PBEsol run on RhPt3 (Pm-3m, No. 221), under biaxial strain of +2.4% in the (001) plane, other dimensions fixed finished: lowest optical phonon at the zone centre (negative if imaginary) = 113.8 cm⁻¹
PBEsol run on WIr2Co (Amm2) finished: bulk modulus = 351 GPa
rMS-RPBEl run on MgCdHgS3 (C222) finished: energy of formation = -0.7 eV/atom
PBEsol run on NbCo6Ag5 (Cmmm, No. 65) finished: energy of formation = 0.4 eV/atom
SevenNet-0+D3(BJ) (machine-learned potential) run on β-O (R-3m), +1% biaxial strain in the (0001) plane (remark: doubtful: it relaxed to a cell whose proportions differ from the given one's by over 8%) finished: volume = 20 Å³/atom
r2SCAN+rVV10 run on CoRu2Cu (P4/mmm, No. 123) (remark: doubtful) finished: net moment = 0.7 μB/atom
MACE-MPA-0 (machine-learned potential) run on InTe2 (P-3m1, No. 164), (10-10) biaxial strain, ε = +0.5% (remark: doubtful: this method may have relaxed the cell to another structure than the given one) finished: volume = 31 Å³/atom
PBEsol+DMFT run on Ta2RhAuCo2Cd2 (P-4m2, No. 115), (110) biaxial strain, ε = +1% finished: largest lasting moment of a d shell in the paramagnet = 0.790 μB, largest instantaneous moment of a d shell = 1.546 μB, mass enhancement of the quasiparticles = 1.875
r2SCAN run on Hf3Co4Ga (P4/mmm, No. 123) finished: density of states within about 0.2 eV of the Fermi level = 0.325 states/eV per atom, spin polarisation near the Fermi level = 70.30 %, largest spin moment on one atom = 1.178 μB
r2SCAN run on PtNi7 (P-6m2) finished: net moment = 0.7 μB/atom
PBEsol run on Sr2ZrTaO6 (Fm-3m, No. 225), ε_[110] = -1.5%, uniaxial finished: density of states within about 0.2 eV of the Fermi level = 0.190 states/eV per atom, energy relative to the unstrained cell = 1.692 meV/atom, uniaxial stress, positive in tension = -2.652 GPa
r2SCAN+D3(BJ) run on NbMo3Se6Te2 (Cm, No. 8) finished: lattice constant a = 27.46 Å, lattice constant b = 3.366 Å, lattice constant c = 5.873 Å, density = 6.944 g/cm³, mean distance to the nearest neighbour = 2.570 Å, β of the conventional cell = 102.1 °
SCAN+rVV10 run on ordered Sn0.1Ge0.1Si0.8 (Imm2, No. 44), ε_[001] = +2%, uniaxial finished: volume = 22 Å³/atom
r2SCAN run on Hg3Cd3SSe5 (P3m1) finished: energy of formation = -0.5 eV/atom
SCAN run on TaTiMoPd (P4mm), +1.5% shear strain between [100] and [001] finished: density of states within about 0.2 eV of the Fermi level = 0.701 states/eV per atom, mean Fermi velocity = 3.644 10⁵ m/s
AM05 run on WCoGe (Pnma, No. 62) (remark: doubtful: it includes the strain energy of another functional's geometry) finished: energy of formation = -0.1 eV/atom
SevenNet-l3i5 (machine-learned potential) run on Cu2InAlO4 (P2/m, No. 10), under biaxial strain of +1% in the (100) plane, other dimensions fixed finished: energy relative to the unstrained cell = 2.815 meV/atom, mean in-plane stress, positive in tension = 3.640 GPa
PBEsol run on NaLi2MoO4 (P-42_1m, No. 113) finished: density of states within about 0.4 eV of the Fermi level = 0.241 states/eV per atom, spin polarisation near the Fermi level = 33.47 %, largest spin moment on one atom = 0.535 μB, energy relative to the I-42m order = 363.6 meV/atom
PBEsol run on eta-AuSn4 (Ccce, No. 68) (remark: doubtful: the k-mesh, or the interpolation on it, may be too coarse) finished: density of states within about 0.2 eV of the Fermi level = 0.423 states/eV per atom
PBEsol run on L12 Fe3Pt (Pm-3m), +4.5% uniaxial strain along [110], other dimensions held finished: mean Fermi velocity = 3.123 10⁵ m/s, spin polarisation near the Fermi level = -62.73 %, largest spin moment on one atom = 2.796 μB, energy relative to the unstrained cell = 17.61 meV/atom, uniaxial stress, positive in tension = 10.04 GPa; vs measured: unstrained Fe3Pt (Pm-3m): ordered moment 2.7 μB (for Fe)
rev-vdW-DF2 run on V2Pt3Zn (P4/mmm, No. 123), (110) biaxial strain, ε = +1.6% finished: theoretical band gap = 0.0 eV
TPSS run on K2Hf2O5 (C2/m) finished: mean electron mass = 0.51 m_e
PET-MAD-S 1.6 (machine-learned potential) run on CuIn3As2S2 (P-4m2, No. 115) finished: elastic constant C44 = 37.15 GPa, Poisson's ratio (Hill average) = 0.305, longitudinal speed of sound in a polycrystal = 4.282 km/s, transverse speed of sound in a polycrystal = 2.268 km/s, elastic Debye temperature = 259.3 K
HSE06 run on Sc2In2P3F3 (C2, No. 5), ε_[010] = -3%, uniaxial finished: theoretical band gap = 1.2 eV
SCAN run on Pd5AuSb (P4/mmm, No. 123) finished: energy of formation = -0.3 eV/atom
PBEsol run on Sr2ZnH6 (I4/mmm) finished: hole mass (harmonic mean over directions) = 0.247 m_e
PBEsol run on MoRh8 (I4/mmm), -3% biaxial strain in the (001) plane, other dimensions held finished: density of states within about 0.2 eV of the Fermi level = 0.941 states/eV per atom, energy relative to the unstrained cell = 57.71 meV/atom, mean in-plane stress, positive in tension = -23.79 GPa
MACE-MPA-0 (machine-learned potential) run on MnSnCl6 (P312, No. 149) (remark: not the ground state) finished: energy of formation = -1.1 eV/atom
LDA (VWN) run on thallium(I) oxide (Tl2O) (R-3m, No. 166), ε_[11-20] = +0.75%, uniaxial finished: theoretical smallest direct gap = 0.524 eV
PBEsol run on Na3TaF8 (C2/c), at 2 GPa finished: theoretical band gap = 5.2 eV
PBEsol run on SnPbS2 (Pmmm, No. 47) finished: volume = 25 Å³/atom
PBEsol run on Ba4SnCl10 (I4/m) finished: theoretical band gap = 4.0 eV